Simulation summary

- tetragonal K2HgO2 (I4/mmm, no. 139): GGA-PBEsol (remark: doubtful) me* 1.04 m0
- tetragonal Ti2CuGa (P4/mmm, no. 123), at the lattice parameters of Ti2CuAl: GGA-PBE (remark: doubtful) ⟨vF⟩ 2.645 10⁵ m/s
- cubic FeAg3 (Pm-3m, no. 221): GGA-PBEsol (remark: not the ground state) DOS within ~0.4 eV of EF 1.246 states/eV per atom, electron spin polarization in an energy window around EF -78.04 %, highest Γ-point phonon frequency of the simulation cell 190.2 1/cm, max. atomic spin moment ms 2.978 μ_B
- AlB2-type NbB2: WC DOS within ~0.4 eV of EF 0.339 states/eV per atom
- 2H-SiC (P63mc, no. 186): PET-OMat-S+D3(BJ) (machine-learned potential) atomic volume 10.3 Å^3/atom; vs observed: volume = 10.34 Å³/atom (diffraction)
- face-centered cubic Ir, (001) in-plane biaxial strain of +1.5%: GGA-PBEsol phonon contribution to the basal-plane electrical resistivity at 300 K 4.805 μΩ cm, 300 K lattice-scattering resistivity along c 4.993 μΩ cm, e-ph coupling constant 0.428, electronic MFP λe (T = 300 K) 8.215 nm; vs observed: unstrained Ir (Fm-3m): electron–phonon coupling constant = 0.34 (by McMillan's formula, inverted McMillan formula from Tc and the Debye temperature); unstrained Ir (ccp, Fm-3m): resistivity = 4.71 μΩ cm (273 K); unstrained Ir (fcc, Fm-3m): resistivity = 5.3 μΩ cm (273 K)
- cubic RbAg3Cl4 (Pm-3m, no. 221): GGA-PBEsol (remark: doubtful: the cell and its end members may not have kept one structure) ΔH_mix relative to RbCl (Fm-3m) and AgCl (Fm-3m) 138.0 meV atom⁻¹
- hcp Na: r²SCAN DOS within ~0.2 eV of EF 0.456 states/eV per atom, ⟨vF⟩ 10.87 10⁵ m/s, orientationally averaged unscreened plasma frequency 6.110 eV, basal-plane Drude plasma energy ħω_p 6.107 eV, c-axis Drude plasma frequency 6.117 eV, directionally averaged resistivity–mean free path product 14.28 10⁻¹⁶ Ω m²; vs observed: Na (Im-3m): plasma energy = 5.91 eV (from optical plasma edge, core polarisation neglected)
- D03 LaMg3: SCAN (remark: doubtful) ⟨vF⟩ 5.964 10⁵ m/s
- wurtzite CdSe (P63mc), at 1 GPa: PET-OMAD-S (machine-learned potential) lowest optical phonon frequency at Γ (imaginary shown as negative) 29.28 1/cm
- Ti2CN (R-3m): GGA-PBEsol phonon contribution to the basal-plane electrical resistivity at 300 K 11.92 μΩ cm, 300 K lattice-scattering resistivity along c 12.21 μΩ cm, e-ph coupling constant 0.435, electronic MFP λe (T = 300 K) 7.508 nm
- rhombohedral TiSiC2 (R3m, no. 160): GGA-PBEsol E_form -0.07 eV atom⁻¹